Simulation summary

formula & space group & case & observed & method & remark & highest phonon wavenumber at q = 0 (without LO–TO splitting) [cm⁻¹] \\
\hline
K5AgS3 & P-62m & on the lattice of K5AgSe3 & - & r²SCAN+rVV10 & without LO-TO splitting & 237 \\
TiNb$_2$HfSi$_4$ & R3m, #160 & - & - & MACE-MPA-0 (machine-learned potential) & without LO-TO splitting & 354 \\
HgPbSSe & P4/mmm, #123 & - & - & PET-OMat-S (machine-learned potential) & without LO-TO splitting & 138 \\
W$_2$Zr & Fd-3m, #227 & -3.6% biaxial strain parallel to (001), zero out-of-plane strain & - & MACE-MPA-0 (machine-learned potential) & without LO-TO splitting & 243 \\
tetragonal HfO$_2$ & - & (001) biaxial strain, ε = -1% & unstrained HfO2 (monoclinic, P21/c): highest zone-centre phonon = 774 cm⁻¹ (highest Raman-active mode, Raman spectroscopy) & PBEsol & without LO-TO splitting & 696 \\
ordered W$_{0.5}$Mo$_{0.5}$Se$_2$ & P-6m2, #187 & - & - & optB88-vdW & without LO-TO splitting & 334 \\
TaSi$_2$ & Fddd, #70 & - & - & PBE & without LO-TO splitting & 417 \\
zinc-blende GaAs & F-43m, #216 & strained +4.5% in shear between [110] and [001] & unstrained GaAs (F-43m): highest zone-centre phonon = 267.5 cm⁻¹ (zone-centre TO phonon) & PBEsol & without LO-TO splitting & 268 \\
NiCo$_3$Fe$_2$ & P3m1, #156 & - & - & MACE-MPA-0 (machine-learned potential) & without LO-TO splitting & 239 \\
orthorhombic perovskite TiBaO$_3$ & - & +3% axial strain along [010] at fixed cross-section & unstrained TiBaO3 (Amm2): highest zone-centre phonon = 532 cm⁻¹ (Raman scattering) & PBE & without LO-TO splitting & 560 \\
Ni$_4$Co$_2$FeMn & Pmm2, #25 & - & - & MACE-MPA-0 (machine-learned potential) & without LO-TO splitting & 255 \\
YSc3GaN5 & R3m & on the lattice of YSc3InN5 & - & r²SCAN & without LO-TO splitting & 619 \\
Ta$_2$LiNaO$_6$ & P4/mmm, #123 & - & - & SevenNet-0 (machine-learned potential) & without LO-TO splitting & 930 \\
Ti$_2$HfPb$_3$O$_9$ & P-3m1, #164 & - & - & MACE-MPA-0 (machine-learned potential) & without LO-TO splitting & 801 \\
TaGe & P6$_3$/mmc, #194 & - & - & LDA & without LO-TO splitting & 309 \\
ZrS2 & - & sheet & - & PBEsol & without LO-TO splitting & 343 \\
YLi3 & Fm-3m & - & - & PW91 & without LO-TO splitting & 313 \\
ScInZn$_4$O$_7$ & P6$_3$/mmc, #194 & - & - & PBE & without LO-TO splitting & 643 \\
rhombohedral GeSe & R3m & - & GeSe (gamma, hexagonal layered, P63mc): highest zone-centre phonon = 269 cm⁻¹ (Raman spectroscopy) & r²SCAN & without LO-TO splitting & 187 \\
Y2ScInN4 & R3m & - & - & MACE-MPA-0+D3(BJ) (machine-learned potential) & without LO-TO splitting & 559 \\
hcp Pd & P6$_3$/mmc, #194 & (10-10) biaxial strain, ε = +1% & - & PBEsol & without LO-TO splitting & 215 \\
PdCoRuSi$_6$ & P3m1, #156 & - & - & PET-OMat-S (machine-learned potential) & without LO-TO splitting & 361 \\
HgPbS$_2$ & R-3m, #166 & pressure: 4 GPa & - & PET-OMAD-S (machine-learned potential) & without LO-TO splitting & 248 \\
ZnCaO$_2$ & P-4m2, #115 & - & - & PBEsol & without LO-TO splitting & 477 \\